Computed values

According to PET-OMAD-S+D3(BJ) (machine-learned potential), ZrOsIrAl [F-43m] has a formation energy of -0.71 eV per atom. At the r²SCAN level, tetragonal AlInZr₂ [I4/mmm, tetragonal] (at the lattice parameters of Zr₂ZnIn) shows a phonon-limited resistivity at 300 K of 19.2 μΩ cm. According to vdW-DF-C09, rhombohedral IrNi₃Y₂ [R3̄m, rhombohedral] has a volume of 15.4 Å³ per atom. According to GGA-PBEsol, cubic S₈SiV₄ [F4̄3m, cubic] (at the lattice parameters of V₄SiSe₈) (remark: without LO-TO splitting) has a highest zone-center phonon of 444 cm⁻¹. According to HSE12s, tetragonal AuRh₂Zr [P4/mmm, tetragonal] has a theoretical band gap of 0.00 eV. At the PBEsol+D3 level, trigonal HgS₅SeZn₅ [P3m1, trigonal] shows an electron effective mass of 0.13 electron masses. According to GGA-PBEsol, trigonal barium disilicide [P3̄m1, trigonal] (at 4 gigapascals) has a volume of 23.0 Å³ per atom. When BaSi2 (P-3m1) at ambient pressure is measured, the volume is 25.20 Å³/atom (diffraction). According to r2SCAN+SOC, orthorhombic C₂N₂Nb₃Ti [Pmm2, orthorhombic] (at the lattice parameters of Nb₃VC₂N₂) has a density of states within about 0.2 eV of the Fermi level of 0.346 states/eV per atom. According to r2SCAN+D3(BJ)-ATM, monoclinic BrClFr₃H [C2/m, monoclinic] (remark: doubtful: it includes the strain energy of another functional's geometry) has an energy of mixing from Fr3HCl2 and Fr3HBr2 in the P-3m1 structure of 2.829 meV/atom. At the HISS level, trigonal Cl₆CsPbTl [P312, trigonal] (+2% (112̄0) biaxial strain) shows a theoretical band gap of 3.49 eV. At the DFT-LDA level, Ni2In-type barium fluoride (remark: doubtful: it includes the strain energy of another functional's geometry) shows an energy relative to the fluorite structure of 91.93 meV/atom. At the CHGNet 0.3.0 (machine-learned potential) level, InAl4AsSb4 [R3m] (+0.75% uniaxial strain along [11-20]) (remark: without LO-TO splitting) shows a highest zone-center phonon of 265 cm⁻¹. According to HSE, monoclinic Ba₂O₆TiZr [C2/m, monoclinic] (at the lattice parameters of Sr₂ZrTiO₆) has a theoretical smallest direct gap of 4.053 eV. According to SevenNet-0 (machine-learned potential), cubic HfIrNbTi [F4̄3m, cubic] has a lowest optical phonon at the zone centre (negative if imaginary) of 87.70 cm⁻¹. According to GGA-PBEsol, rhombohedral GeLu₂MgO₆ [R3, rhombohedral] has a lowest optical phonon at the zone centre (negative if imaginary) of 123.0 cm⁻¹, a mean electronic relative permittivity of 4.185, a long-wavelength refractive index (mean over directions) of 2.046 and a birefringence (extraordinary less ordinary index) of -0.045. At the GGA-PBEsol level, trigonal AsCsHNa [P3m1, trigonal] (remark: without LO-TO splitting) shows a highest zone-center phonon of 1932 cm⁻¹. According to DFT-LDA, Mg4ZnO5 [Immm] has a theoretical band gap of 3.31 eV. At the r²SCAN level, Hf3VAl2C2 [P3m1] shows a volume of 15.3 Å³ per atom. At the vdW-DF level, SrSnS2 [Cm] shows a formation energy of -1.61 eV per atom. At the r²SCAN level, tetragonal F₄O₂Rb₂Te [I4/m, tetragonal] shows a volume of 19.1 Å³ per atom. At the MS-PBEl level, chalcopyrite CuBSe2 [I-42d] (-1.5% uniaxial strain along [110]) shows a volume of 16.8 Å³ per atom. At the PET-OMat-S (machine-learned potential) level, tetragonal GaIn₂P₃ [I4̄m2, tetragonal] shows a mean lattice thermal conductivity at 300 K of 38.03 W/(m K), a lattice thermal conductivity across the c axis at 300 K of 41.78 W/(m K) and a mean lattice thermal conductivity at 300 K with a single isotope of each element of 38.81 W/(m K). At the GGA-PBEsol level, cubic CuRuScZr [F4̄3m, cubic] shows a lowest optical phonon at the zone centre (negative if imaginary) of 121.0 cm⁻¹, an electron-phonon coupling constant λ of 0.437 and an electrons' mean free path at 300 K of 5.241 nm. According to HSE, tetragonal Mg₂PdTi₂ [I4/mmm, tetragonal] (remark: doubtful: the k-mesh, or the interpolation on it, may be too coarse) has an elastic constant C11 of 99.02 GPa and an elastic constant C12 of 101.8 GPa.